crystal	space group	system	theory	remark	result	lab value
D022 Pd3V	I4/mmm, no. 139	(001)-plane biaxial strain: -2%	HSE06	doubtful: the run may have ended in a false, metastable or unconverged electronic or spin state	volume 14.3 Å³ per atom	unstrained Pd3V (I4/mmm): volume = 14.34 Å³/atom (diffraction)
PrPdSn	P-62m	-	SevenNet-l3i5 (machine-learned potential)	-	formation energy -0.91 eV per atom	-